Task: estimate the PBEsol+DMFT result for Sr2MnZnO2S2 (space group Cm).
Answer: largest paramagnetic-state d-shell local moment at long times 4.767 μB and largest instantaneous d-shell moment m_inst 4.792 μB

Q: What does DFT-r2SCAN give for AuCu3Zn4 (space group P4/mmm)?
A: The density of states within about 0.4 eV of the Fermi energy is 0.243 states/eV per atom.

Task: estimate the DFT-r2SCAN result for RbTl2TaSe4 (space group I-42m).
Answer: cell volume per atom 33.1 Å³ per atom

Task: estimate the DFT-PBEsol result for a (100) slab of RaAg2SiSe4 (space group I222) (10.3 Å thick layer) (remark: doubtful: the cells may differ in a second way, such as a distortion that only some of them made, so their differences needn't come from the stated change).
Answer: conduction band minimum below the vacuum level 3.92 eV

Q: What does rVV10 give for CuBi (space group Pmma)?
A: The density of states within about 0.2 eV of the Fermi energy is 0.363 states/eV per atom.

Task: estimate the r²SCAN+D3(BJ) result for the (100) surface of Ag2SnSTe2 (space group Cmc21) (13.2 Å film).
Answer: γ_surf 0.24 J m⁻²

Task: estimate the DFT-PBEsol result for a film, in (100) orientation, of TiCo2Al2 (ca. 11 Å thick, outermost aluminum exchanged for copper).
Answer: ⟨dNN⟩ 2.400 angstrom, vertical distance between the top and bottom atoms 9.980 angstrom and dNN between a substituted site and the rest of the film 2.456 angstrom

Q: What does HSE12s give for S_B (next to 2 B) in W3RhB3 (space group Cmcm) (substitution level 1/18)?
A: The density of states within about 0.4 eV of the Fermi energy is 0.292 states/eV per atom.

Task: estimate the DFT-PBEsol result for Ca4H3F5 (space group P-43m).
Answer: reciprocal of the direction-averaged inverse hole effective mass 2.074 m_e, VRH shear modulus G 38.81 GPa, Hill-averaged Young's modulus 98.28 GPa, maximum zone-centre vibrational frequency of the computational cell 967.7 1/cm, median photon energy hν for optical transitions 9.516 eV and formation energy referenced to the Fm-3m phases of CaF2 and CaH2 5.980 meV per atom

Q: What does mBEEF give for a (010) slab of In2HfSiO7 (space group Cm) (13.2 Å thick layer)?
A: The conduction band minimum below the vacuum level is 4.06 eV.

Task: estimate the HISS result for a 2D form of scandium oxyiodide (ScOI).
Answer: conduction band minimum below the vacuum level 3.14 eV

Task: estimate the DFT-r2SCAN result for Se_Bi in Ba4PBiO (space group I4mm) (substitution level 1/5).
Answer: ΔE_sub -0.94 eV

Task: estimate the HSE03 result for a (010) slab of Pb3SnS4 (space group C2/m) (6.2 Å thick layer) (remark: doubtful).
Answer: workfunction 3.67 eV

Q: What does DFT-r2SCAN give for a vanadium dopant on a Ru site in Sr2TiRuO6 (space group Fm-3m) (substitution level 1/4)?
A: The density of states within about 0.4 eV of the Fermi energy is 0.193 states/eV per atom, the spin polarization near the Fermi level is -95.93 %, the total magnetic moment per cell is 5 μB and the largest atomic spin magnetic moment is 1.131 μB.

In the lab, Ta4AlC3 (P63/mmc) shows a = 3.08, c = 23.7 Å (MAX phase).
Task: estimate the DFT-r2SCAN result for Ta4AlC3 MAX phase.
Answer: lattice parameter a 3.125 angstrom and c lattice constant 24.15 angstrom

Task: estimate the r²SCAN+rVV10 result for CoAgSb2 (space group P-3m1).
Answer: density of states within about 0.4 eV of the Fermi energy 0.601 states/eV per atom

Q: What does DFT (LDA) give for Ag3Te (space group C2/m)?
A: The density of states within about 0.4 eV of the Fermi energy is 0.231 states/eV per atom.

Q: What does DFT-PBEsol give for a (110) slab of TaCoNiAl (space group F-43m) (6.3 Å thick layer)?
A: The γ_surf is 2.21 J m⁻².

Task: estimate the DFT-HSE06 result for Ca8Sb5Te (space group I-4).
Answer: density of states within about 0.4 eV of the Fermi energy 0.411 states/eV per atom

Q: What does vdW-DF3-opt1 give for H_i⁰ in SrAg4In8 (space group C2/m) (26 atoms per supercell, pure elements as reference) (remark: doubtful: it includes the strain energy of another functional's geometry)?
A: The formation energy E_f is 0.62 eV.

Task: estimate the DFT (LDA) result for Ag_Cd (site 2 of 3) in MgCdS2 (space group P3m1) (substitution level 1/9).
Answer: theoretical largest energy gap near the Fermi level 1.287 eV and theoretical gap between the highest occupied and lowest unoccupied levels 0.000 eV

Q: What does DFT-PBEsol give for CaCo4As2 (space group P4_2/mnm)?
A: The K0 is 165 GPa.

Task: estimate the PBEsol+U result for Sc_Zn in cubic zinc dioxide (substitution level 1/16).
Answer: total magnetic moment per cell 0.998 μB and largest atomic spin magnetic moment 0.138 μB

Experimentally, undoped MoO3 (orthorhombic layered, Pnma) has a band gap of 3.0 eV.
Q: What does DFT-HSE06 give for Ge_Mo in α-molybdic oxide (12.5% Ge doping)?
A: The theoretical largest energy gap near the Fermi level is 1.869 eV, the theoretical gap between the highest occupied and lowest unoccupied levels is 1.869 eV, the total magnetic moment per cell is 2 μB and the largest atomic spin magnetic moment is 0.864 μB.

Q: What does DFT-r2SCAN give for the (11-20) surface of Ti2SnN (space group R3m) (4.6 Å film)?
A: The theoretical bandgap energy is 0.00 eV.

Q: What does HISS give for Bi substituting for Sn (next to 4 S and 2 Te) in a sheet of Sn2S3Te (1 in 12) (remark: doubtful)?
A: The total magnetic moment per cell is 1 μB.

Q: What does BEEF-vdW give for YbAu3 (space group Pmmn) (remark: doubtful)?
A: The density of states within about 0.2 eV of the Fermi energy is 0.314 states/eV per atom.

Q: What does PET-OMAD-S+D3(BJ) (machine-learned potential) give for CuAg3Cd2Si2S4Te4 (space group C2)?
A: The cell volume per atom is 24.0 Å³ per atom.

Task: estimate the DFT-r2SCAN result for Pb substituting for Mg in Ba2MgAl7 (space group P-4m2) (1 in 4).
Answer: ΔE_sub -0.03 eV

Task: estimate the mBEEF result for Ba2Mg2AsPH2 (space group P31m).
Answer: heat of formation -0.94 eV atom⁻¹

Task: estimate the DFT-PBEsol result for Bi_Cu in copper(II) aluminate spinel (substitution level 1/4).
Answer: lattice parameter a 8.234 angstrom, average bond length at the dopant site (4 nearest neighbors) 2.140 angstrom and per-atom volume change ΔV/V0 5.847 %

Task: estimate the DFT-PBEsol result for a (101) slab of VSn (space group I4/mmm) (12.4 Å thick layer).
Answer: density of states within about 0.2 eV of the Fermi energy 0.781 states/eV per atom